CH3EuO7S (P41): theory against experiment

### Volume
| source | value | notes |
|---|---|---|
| r2SCAN+rVV10 | 10.52 Å³/atom | calculated |
| expt. | 10.66 Å³/atom | 296 K, diffraction |
| expt. | 10.66 Å³/atom | 296 K, diffraction |